Simulation summary

MACE-MPA-0 (machine-learned potential) gives TiRuO4 (space group P-421m) an average volume per atom of 10.8 Å³ per atom. PBE predicts that zinc-blende CdSe (space group F-43m) (+1% uniaxial strain along [110]) has an average volume per atom of 30.0 Å³ per atom. In the lab, unstrained CdSe (P63mc) shows a volume of 28.05 Å³/atom (diffraction). MACE-MPA-0 (machine-learned potential) gives Ni3Ag3Sb2 (space group P4mm) a formation energy from the elements of 0.04 eV per atom. PBE0 predicts that SnHfO4 (space group Cmmm) has a calculated E_g (direct) of 4.621 eV. PBE predicts that SrCo2CO (space group Fmmm, No. 69) has a formation energy from the elements of -0.46 eV per atom. HSE06@PBE gives MgSbF5 (space group P2_1/c, No. 14) (biaxial ε_∥ = +1.6%, (010) plane) a calculated E_g (direct) of 5.644 eV. LDA gives Ru2IrAg (space group Pmm2, No. 25) a DOS within ~0.4 eV of E_F of 1.131 states/eV per atom. PET-OMAD-S+D3(BJ) (machine-learned potential) predicts that Si2GeO6 (space group C222) (-2% biaxial strain in the (001) plane) has an average volume per atom of 14.3 Å³ per atom. r²SCAN predicts that SiGe (space group Pm, No. 6) has a calculated electronic band gap of 0.61 eV. Experiment gives Si0.5Ge0.5 (alloy, amorphous) an optical gap of 1.43 eV (film, hydrogenated a-Si,Ge:H, about 50 at.% Ge, magnetron sputtered, Tauc plot). PBEsol predicts that Zr4O7Se (space group Pmm2, No. 25) has a harmonic mean of the directional hole effective masses of 0.872 m_0. PET-OMat-S (machine-learned potential) predicts that HgMgSe2 (space group P3m1, No. 156) has a c44 of 13.41 GPa, a Poisson's ratio (Voigt–Reuss–Hill average) of 0.345, a longitudinal wave velocity of the polycrystalline aggregate of 3.390 km s⁻¹, a transverse elastic wave velocity in the polycrystal of 1.650 km s⁻¹ and an elastic Debye temperature θ_D of 179.9 K. LDA gives NaMnBi (space group P4/nmm) (+1.5% biaxial strain in the (110) plane) (remark: doubtful: the result may have an error that comes from the set-up or the analysis) a CBM effective mass of 1.25 m_0. optB88-vdW gives W3O5Se4 (space group Amm2, No. 38) a formation energy from the elements of -1.19 eV per atom. LDA predicts that LiLa4CuO8 (space group Cmmm, No. 65) has a formation energy from the elements of -3.17 eV per atom. PBE predicts that orthorhombic nickel germanide (biaxial ε_∥ = -2%, (010) plane) has an a-axis lattice constant of 5.285 Å, a cell parameter along the b axis of 3.575 Å, a c-axis lattice parameter of 5.725 Å, a ρ of 8.064 g/cm³, a mean nearest-neighbour (NN) spacing of 2.344 Å and a shortest Ni–neighbor distance in the first coordination shell of 2.344 Å. As measured, NiGe (Pnma) has a = 5.381, b = 3.428, c = 5.811 Å (diffraction, on the paper's own axes). SCAN gives PtMg2 (space group Fm-3m, No. 225) a formation energy from the elements of -0.80 eV per atom. In experiments on PtMg2 (I4/mcm), the formation enthalpy is -195.6 kJ/mol (powder, 298 K, solution calorimetry in tin). MACE-MPA-0 (machine-learned potential) gives Fe3Co4Ni2Si3 (space group P-3m1, No. 164) (biaxial ε_∥ = -1%, (0001) plane) an average volume per atom of 11.0 Å³ per atom. MACE-MPA-0 (machine-learned potential) gives Au4Cu2Pd3Sn3 (space group P3m1) a lowest ω_opt(Γ) (< 0 if imaginary) of 26.37 cm⁻¹. PET-OMat-S (machine-learned potential) predicts that ZrMo2IrSi4 (space group Pm, No. 6) has a lowest ω_opt(Γ) (< 0 if imaginary) of 85.64 cm⁻¹. PBE gives RbAuC2N2 (space group R-3, No. 148) (under biaxial strain of +1.6% in the (0001) plane, other dimensions fixed) a total energy per atom referenced to zero strain of 0.388 meV/atom and a half-trace of the in-plane stress tensor (compression negative) of 0.251 GPa. HSE06 gives hafnium titanate (space group P-4m2, No. 115) a calculated electronic band gap of 3.85 eV. In experiments on HfTiO4 (orthorhombic, Pbcn), the optical gap is 3.42 eV (film, annealed, indirect allowed transition, XPS Hf:Ti 0.38:0.62, optical absorption). PBE gives Hf2SnSiO8 (space group Cmm2, No. 35) (biaxial ε_∥ = +0.75%, (010) plane) a harmonic mean of the directional hole effective masses of 2.020 m_0, a total energy per atom referenced to zero strain of 1.826 meV/atom and a half-trace of the in-plane stress tensor (compression negative) of 3.724 GPa. r²SCAN gives SiTi (space group Fm-3m, No. 225) a D(E_F) of 0.219 states/eV per atom and a mean Fermi speed of 3.521 10⁵ m/s. GFN1-xTB (tight binding) gives Ga3AlO6 (space group Cm, No. 8) (biaxial ε_∥ = -0.5%, (001) plane) an average volume per atom of 11.0 Å³ per atom. PBE predicts that 15R-ZnS (space group R3m) (+4.5% shear strain between [11-20] and [1-100]) has a CBM effective mass of 0.17 m_0. Experiment gives unstrained ZnS (phase not stated) an electron mass of 0.28 m_e (300 K). PBE gives Er2MnC4 (space group Ibam, No. 72) a formation energy from the elements of -0.28 eV per atom. PBEsol predicts that Pd7Se2 (space group P21/c) (-1.2% biaxial strain in the (010) plane) has a DOS within ~0.4 eV of E_F of 0.561 states/eV per atom, a total energy per atom referenced to zero strain of 2.161 meV/atom and a half-trace of the in-plane stress tensor (compression negative) of -1.858 GPa. PBEsol gives SrPb3 (space group Pm-3m, No. 221) (biaxial ε_∥ = +3%, (111) plane) an average volume per atom of 31.3 Å³ per atom. Experiment gives unstrained SrPb3 (P4/mmm) a volume of 30.84 Å³/atom (diffraction). PBEsol gives Pd2Au (space group P63/mmc) (at 6 GPa) an average volume per atom of 15.2 Å³ per atom. SevenNet-l3i5 (machine-learned potential) predicts that BiSbTe3 (space group Immm, No. 71) has a bulk modulus B_0 of 40 GPa. LDA predicts that WMo2VSeO7 (space group Cm, No. 8) has an average volume per atom of 12.1 Å³ per atom. PBE predicts that Ga5AlAs5Sb (space group P3m1) has an average volume per atom of 24.9 Å³ per atom.